When hafnium titanate (HfTiO<sub>4</sub>) [I-4m2, #119] (at 5 GPa) is calculated with SevenNet-0 (machine-learned potential), the cell volume per atom is 13 A^3/atom. When Na4PtO4 [I4/m] is calculated with r²SCAN (remark: doubtful: it includes the strain energy of another functional's geometry), the formation energy from the elements is -1.3 eV/atom. When MnFeCo3Pt3 [Pmmm] is calculated with r2SCAN+rVV10 (remark: doubtful: it includes the strain energy of another functional's geometry), the formation energy from the elements is -0.2 eV/atom. We ran r2SCAN+D3(BJ) on β-gallium(II) sulfide [P6<sub>3</sub>/mmc, #194] (started as P63/mmc) and found that its cell volume per atom is 22 A^3/atom. As measured, it has a volume of 21.57 Å³/atom (diffraction). We ran LDA on Ti<sub>3</sub>VSi<sub>8</sub> [C222, #21] (-2% biaxial strain in the (001) plane) and found that its density of electronic states g(E) within roughly 0.4 eV on either side of the Fermi level is 0.282 states/eV per atom. We ran PBEsol on ScPb<sub>2</sub>TaSe<sub>6</sub> [Fm-3m, #225] (remark: without LO-TO splitting) and found that its highest phonon wavenumber at q = 0 (without LO–TO splitting) is 286 1/cm. When V<sub>2</sub>WNb<sub>2</sub>C<sub>5</sub> [R-3m, #166] (+2% biaxial strain in the (0001) plane) is calculated with PBE, the density of electronic states g(E) within roughly 0.2 eV on either side of the Fermi level is 0.515 states/eV per atom. We ran PBEsol on hexagonal lanthanum oxide [P-3m1, #164] (+1.5% biaxial strain in the (0001) plane) and found that its lattice strain perpendicular to the (0001) planes is -1.958 %. We ran SevenNet-l3i5 (machine-learned potential) on ScIn<sub>2</sub>GaO<sub>6</sub> [R3, #146] and found that its wavenumber of the lowest-lying optical phonon at the Brillouin zone centre (negative if imaginary) is 135.3 1/cm. When PtCd2Zn [P4/mmm] is calculated with SevenNet-l3i5 (machine-learned potential), the cell volume per atom is 18 A^3/atom. We ran PBE+U on Eu3Ir4In4 [I-43m] and found that its cell volume per atom is 25 A^3/atom. We ran PBE on TiCo<sub>6</sub>Ge<sub>3</sub>Si<sub>3</sub> [P3m1, #156] (-3% biaxial strain in the (0001) plane) and found that its density of electronic states g(E) within roughly 0.4 eV on either side of the Fermi level is 0.739 states/eV per atom, its degree of spin polarisation around E<sub>F</sub> is -1.18 %, its max. atomic spin moment m<sub>s</sub> is 0.338 μ_B, its energy relative to the unstrained structure is 26.18 meV atom⁻¹ and its mean in-plane stress (negative in compression) is -12.23 GPa.